DFT results

| Formula | Symmetry | Case | Functional | Remark | Result | experiment |
|---|---|---|---|---|---|---|
| Y2FeCo2 | Immm | - | r²SCAN+DMFT at 600 K with a fixed double counting, paramagnetic | - | charge gap of the paramagnetic DMFT solution 0.0 eV; largest equal-time local moment ⟨m_z²⟩^(1/2) from dynamical mean-field theory (DMFT) 2.35 μ_B; largest screened local moment along one axis from paramagnetic DMFT 1.85 μ_B | - |
| Sb2Se2S | R-3m, No. 166 | - | rVV10 | - | volume 27 Å³/atom | - |
| LiSrB3S6(010) | Cc, No. 9 | - | r²SCAN+rVV10 | perhaps lowered by a distortion | surface formation energy 0.7 J/m² | - |
| trirutile LiFe2F6 | P42nm, No. 102 | - | r²SCAN+U | - | volume 11 Å³/atom | volume = 11.34 Å³/atom (diffraction) |
| Cr23C6 | Fm-3m, No. 225 | - | DFT (PBEsol) | - | crystal density 7.42 g/cc; energy above the convex hull of competing phases -6 meV/atom; electronic DOS g(EF) 0.66 per eV per atom | density = 6.99 g/cm³ (cubic, theoretical density) |
| Sc4V2O9 | P-3c1 | - | r²SCAN+U | - | largest atom-resolved magnetic moment 1.52 μ_B; net magnetization 0.00 T; E(lowest non-FM order) − E(FM) -7.5 meV per magnetic atom | - |
| MoRhP | Pnma, No. 62 | compare: mixture | RPBE against the same mixture relaxed again | - | E_RPBE(compound) − E_RPBE(competing-phase mixture) 9 meV/atom | - |
| K2BiF5 | Pnma, No. 62 | - | r²SCAN+rVV10 | - | computed band gap 5.2 eV | - |
| ZnMoN2 | P63mc, No. 186 | - | r2SCAN meta-GGA | - | computed Eg^dir 1.51 eV; computed fundamental gap including spin–orbit effects 0.24 eV | - |
| TlBiTe2 | R-3m, No. 166 | - | HSE06 hybrid DFT | without spin-orbit coupling | computed band gap 0.7 eV | - |
| InTeSe | P21/c, No. 14 | - | r²SCAN+rVV10 | - | net magnetic moment μ 0.0 μB per atom | - |
| NaBaBO3 | C2/m | - | AFQMC on cohesion (with the RPA's size correction) | - | AFQMC cohesive energy 5.64 eV/atom; ratio of the correlation contribution to the total cohesive energy 30 % | - |
| Y3Cu9Al2 | Immm | (012) surface | r2SCAN meta-GGA | perhaps lowered by a distortion | surface formation energy 1.4 J/m² | - |
| Rb2CuVS4 | Fddd, No. 70 | - | r2SCAN meta-GGA | - | ΔEf -1.2 eV/atom | - |
| AgZnGaTe3 | Cm, No. 8 | - | QSGW | - | smallest direct gap from quasiparticle self-consistent GW 1.44 eV | - |
| CdCl2 | R-3m, No. 166 | - | rev-vdW-DF2 | - | crystal density 4.05 g/cc | density = 4.047 g/cm³ (hexagonal, 298 K) |